DFT results

At the r2SCAN level, ordered Sn0.1Ge0.3Si0.6 (Imm2, #44) shows a formation energy of 0.05 eV atom⁻¹.
At the r2SCAN+rVV10 level, molybdenum telluride (MoTe2) (P-6m2, #187) shows a formation energy of -0.29 eV atom⁻¹. In experiments on MoTe2 (P21/m), the formation enthalpy is -84 kJ/mol (powder, 298.15 K, quoted from O'Hare and Hope).